DFT results

Within PET-OMat-S (machine-learned potential), Mn2Fe9Co (P-6m2) is found to have a cell volume per atom of 10.2 Å3/atom.

CNb$_{2}$Se$_{2}$ (R$\bar{3}$m) (input structure in space group C2/m) was studied in r²SCAN+D3(BJ), where its cell volume per atom equals 17.3 Å3/atom.

Within PET-MAD-S 1.6 (machine-learned potential), CdMg$_{3}$S$_{6}$Zn$_{2}$ (Cm) is found to have a cell volume per atom of 22.1 Å3/atom.

Ge$_{2}$NbNi$_{2}$ (I4/mmm) was studied in HSE06, where its cell volume per atom equals 13.8 Å3/atom.

Within mBEEF, AuGa$_{2}$Pd (P4/mmm) is found to have a cell volume per atom of 15.3 Å3/atom.

Ge$_{3}$P$_{4}$ (P$\bar{4}$3m) was studied in LDA, where its cell volume per atom equals 19.5 Å3/atom.

AlAsIn$_{3}$N$_{3}$ (Pm) (-2.4% biaxial strain parallel to (100)) was studied in PBEsol (remark: doubtful: the k-mesh, or the interpolation on it, may be too coarse), where its cell volume per atom equals 16.3 Å3/atom.

C$_{22}$H$_{18}$Cl$_{2}$N$_{2}$Pd (P$\bar{1}$) was studied in r²SCAN+D3(BJ), where its cell volume per atom equals 10.1 Å3/atom. Experimentally, it has a volume of 10.53 Å³/atom (200 K, diffraction).